DFT results

TaMoCo6 (space group P-6m2)
functional: DFT (PBEsol)
ΔH_f: -0.19 eV/atom

Pb₂FeNbO₆ (lead iron niobium oxide) (space group Pmm2, no. 25), ↑↓↑↓ spin stacking of (001) planes
functional: LAK
net magnetic moment μ: 0.00 Bohr magnetons per atom

SrCu₂O₂ (strontium copper oxide) (space group I4₁/amd, no. 141)
functional: DFT (PBE)
low-frequency dielectric constant: 15.8

trirutile CoTa₂O₆, FM ordering
functional: PBEsol0
calculated E_g: 4.41 eV
lab value: CoTa2O6 (trirutile, P42/mnm): band gap 3.22 eV (powder, UV-Vis diffuse reflectance)

cubic BaZrO3 (space group Pm-3m), -3% biaxial strain in the (001) plane
functional: RPBE
energy relative to the unstrained structure: 29.17 meV atom⁻¹
average in-plane stress (σ_xx + σ_yy)/2 (tensile > 0): -10.60 GPa

LaMn₂Si₂ (lanthanum manganese silicide) (space group I4/mmm, no. 139), ε_biax = +3% in the (001) plane
functional: r2SCAN meta-GGA
net magnetic moment μ: 0.83 Bohr magnetons per atom
lab value: LaMn2Si2 (I4/mmm): net moment 0.688 μB/atom (give or take 0.08, the ferromagnetic component of a canted order, at 3 K, by neutron diffraction, on a powder)

K4PtNiH4 (space group P4/mmm), -3% uniaxial strain along [110]
functional: DFT (PBEsol)
lowest zone-centre optic mode frequency (negative when imaginary): 32.13 1/cm

ordered Ge₀.₅Si₀.₅O₂ (space group Cmmm, no. 65)
functional: LDA+U
volume: 8.4 Å³/atom

CdBrI, 2D sheet
functional: DFT (PBEsol)
lowest zone-centre optic mode frequency (negative when imaginary): 61.85 1/cm

GaAl₂As₂Bi (space group P3m1, no. 156), in the GaAl₂As₂Sb lattice
functional: DFT-LDA
incompressibility: 69 GPa

β-Sn3N4 (space group P63/m)
functional: MACE-MPA-0+D3(BJ) (machine-learned potential)
VRH shear modulus G: 36.16 GPa
Hill-averaged Young's modulus: 99.85 GPa
C11: 189.2 GPa
C12: 113.8 GPa
C13: 103.9 GPa
C33: 237.9 GPa
lab value: Sn3N4 (γ, spinel, Fd-3m): shear modulus 64 GPa (nanoindentation)

Ba₂TiSnO₆ (barium titanium tin oxide) (space group Pmm2, no. 25), ε_biax = +0.5% in the (010) plane
functional: DFT (PBEsol)
lattice parameter a: 4.075 Å
lattice constant b: 8.042 Å
c: 4.123 Å
mass density: 6.603 g/cm^3
nearest-neighbor distance averaged over all atoms: 2.136 Å
shortest Sn nearest-neighbour distance: 2.037 Å